DFT results

1. monoclinic SnBiSbTe4 in C2/m: r2SCAN+rVV10 computed smallest direct gap 0.540 eV
2. MoSeTe in Cm, sheet, 3 layers: HSE06 computed smallest direct gap 1.140 eV
3. trigonal Al2GaP2As in P3m1, (11-20) surface plane, film 7.8 angstroms in thickness: HSE06@PBE computed smallest direct gap 2.157 eV
4. chalcopyrite AgAlSe2 in I-42d, (110) surface plane, film 6.3 angstroms in thickness: PBEsol computed smallest direct gap 1.393 eV [lab value: bulk AgAlSe2 (I-42d): band gap 2.55 eV]